orthorhombic Li$_{2}$FeO$_{3}$ (space group No. 36), biaxial ε$_{∥}$ = -1%, (100) plane by DFT (PBEsol) -> unit-cell parameter a 9.063 Å, b-axis lattice constant 5.543 Å, length of lattice vector c 4.977 Å, ρ$_{calc}$ 3.127 g/cm³, nearest-neighbor distance averaged over all atoms 1.803 Å, shortest Li–neighbor distance in the first coordination shell 1.929 Å
HfTiB2 (space group P21/m), -0.5% biaxial strain in the (001) plane by DFT (PBE) -> unit-cell parameter a 4.741 Å, b-axis lattice constant 3.132 Å, length of lattice vector c 6.388 Å, ρ$_{calc}$ 8.687 g/cm³, nearest-neighbor distance averaged over all atoms 2.137 Å, shortest B–neighbor distance in the first coordination shell 1.846 Å
orthorhombic ZnSnPAs (space group No. 24) by DFT (PBE) -> unit-cell parameter a 5.800 Å, b-axis lattice constant 5.830 Å, length of lattice vector c 11.70 Å, ρ$_{calc}$ 4.870 g/cm³, nearest-neighbor distance averaged over all atoms 2.469 Å, shortest As–neighbor distance in the first coordination shell 2.494 Å
monoclinic Ir$_{3}$Ni$_{3}$Cd$_{8}$ (space group No. 12), biaxial ε$_{∥}$ = +0.8%, (010) plane by DFT (PBE) -> unit-cell parameter a 9.536 Å, b-axis lattice constant 4.302 Å, length of lattice vector c 12.90 Å, ρ$_{calc}$ 10.93 g/cm³, nearest-neighbor distance averaged over all atoms 2.676 Å, shortest Ni–neighbor distance in the first coordination shell 2.541 Å
orthorhombic VHfTa$_{2}$Si$_{2}$ (space group No. 38), under 6 GPa pressure by r2SCAN meta-GGA -> unit-cell parameter a 4.396 Å, b-axis lattice constant 3.496 Å, length of lattice vector c 12.16 Å, ρ$_{calc}$ 11.50 g/cm³, nearest-neighbor distance averaged over all atoms 2.558 Å
GeSi7 (space group R3m), -1.6% biaxial strain in the (0001) plane by DFT (PBEsol) -> unit-cell parameter a 3.799 Å, length of lattice vector c 38.06 Å, ρ$_{calc}$ 2.819 g/cm³, nearest-neighbor distance averaged over all atoms 2.338 Å, shortest Si–neighbor distance in the first coordination shell 2.334 Å, maximum first-shell Si–neighbour separation r$_{max}$ 2.394 Å
rhombohedral Sc$_{2}$O$_{3}$ (space group No. 167), ε_[1$\bar{1}$00] = -1%, uniaxial by DFT (PBEsol) -> unit-cell parameter a 5.278 Å, length of lattice vector c 14.17 Å, ρ$_{calc}$ 3.993 g/cm³, nearest-neighbor distance averaged over all atoms 2.050 Å, shortest Sc–neighbor distance in the first coordination shell 2.050 Å, maximum first-shell Sc–neighbour separation r$_{max}$ 2.187 Å [measured: unstrained Sc2O3 (body-centred cubic, Ia-3): density = 3.864 g/cm³]
rhombohedral CdMnSeTe (space group No. 160), ε_[0001] = +1%, uniaxial by DFT (PBEsol) (remark: not the ground state) -> unit-cell parameter a 4.349 Å, length of lattice vector c 21.34 Å, ρ$_{calc}$ 5.330 g/cm³, nearest-neighbor distance averaged over all atoms 2.625 Å, shortest Se–neighbor distance in the first coordination shell 2.580 Å, maximum first-shell Se–neighbour separation r$_{max}$ 2.637 Å
trigonal AuCoAs$_{2}$ (space group No. 164) by DFT (PBE) -> unit-cell parameter a 3.846 Å, length of lattice vector c 5.326 Å, ρ$_{calc}$ 9.876 g/cm³, nearest-neighbor distance averaged over all atoms 2.489 Å, shortest Co–neighbor distance in the first coordination shell 2.431 Å, maximum first-shell Co–neighbour separation r$_{max}$ 2.663 Å
Ti2Hf3Nb2C7 (space group Imm2) by DFT (PBEsol) -> unit-cell parameter a 3.167 Å, b-axis lattice constant 4.482 Å, length of lattice vector c 22.12 Å, ρ$_{calc}$ 9.534 g/cm³, nearest-neighbor distance averaged over all atoms 2.213 Å, shortest C–neighbor distance in the first coordination shell 2.164 Å
hexagonal Y$_{5}$Sb$_{3}$ (space group No. 193) by DFT (PBEsol) -> unit-cell parameter a 8.878 Å, length of lattice vector c 6.234 Å, ρ$_{calc}$ 6.321 g/cm³, nearest-neighbor distance averaged over all atoms 3.050 Å, shortest Y–neighbor distance in the first coordination shell 3.028 Å, maximum first-shell Y–neighbour separation r$_{max}$ 3.815 Å [measured: a = 8.889, c = 6.326 Å (powder X-ray diffraction)]
tetragonal WVO$_{4}$ (space group No. 119), I$\bar{4}$m2 symmetry prior to optimization by DFT (PBE) -> unit-cell parameter a 3.912 Å, length of lattice vector c 9.566 Å, ρ$_{calc}$ 6.778 g/cm³, nearest-neighbor distance averaged over all atoms 1.966 Å, minimum distance from W to any other atom 1.947 Å